{"compound": "InGaN2", "space_group": "Cm", "system": "under uniaxial strain of +1.5% in the [010] direction, other dimensions fixed", "method": "PBE", "calculated minimum direct band gap [eV]": 0.328, "measured": "In0.5Ga0.5N (alloy, wurtzite, P63mc): band gap = 1.75 eV (film, 295 K, optical absorption)"}
{"compound": "MgZn5Se6", "space_group": "Pmm2", "method": "PET-OMAD-S (machine-learned potential)", "E_f [eV per atom]": -0.76}
{"compound": "TiNbRh4", "space_group": "F-43m", "method": "TPSS", "remark": "doubtful: it includes the strain energy of another functional's geometry", "E_f [eV per atom]": -0.24}
{"compound": "Li2BiSbO6", "space_group": "P4/m", "system": "lattice fixed to that of Li2TaSbO6", "method": "PBE", "remark": "doubtful", "hole effective mass (harmonic mean over directions) [mₑ]": 1.633}